Computed values

r²SCAN+rVV10 run on tetragonal P2RbRh2 (I4/mmm) finished: volume = 20.6 Å³ per atom
r²SCAN+rVV10 run on tetragonal Cl5CuLi4 (I4/m) finished: volume = 16.3 Å³ per atom
r2SCAN run on cubic CdOSc3 (Pm-3m) finished: volume = 17.3 Å³ per atom
r2SCAN run on tetragonal Bi2NiSm (P4/nmm) finished: volume = 24.8 Å³ per atom
vdW-DF3-opt2 run on rhombohedral As4ClNaO6 (R3m) finished: volume = 17.4 Å³ per atom
r2SCAN run on BaSiAs2 (C2/m) finished: volume = 28.3 Å³ per atom
PBE run on orthorhombic Al2Ba (Imma) finished: volume = 27.2 Å³ per atom
r²SCAN+rVV10 run on KBICl3 (P21) finished: volume = 28.3 Å³ per atom
r²SCAN+rVV10 run on BiCuSe2 (P63mc) finished: volume = 24.1 Å³ per atom
r2SCAN run on cotunnite-type NOTa finished: volume = 9.2 Å³ per atom [expt.: NOTa (P21/c): volume 10.76 Å³/atom (diffraction)]
r2SCAN run on rhombohedral Ac2CeO5 (R-3m) finished: volume = 16.5 Å³ per atom
PBE run on B2 InY finished: volume = 26.7 Å³ per atom [expt.: volume 27.65 Å³/atom (diffraction)]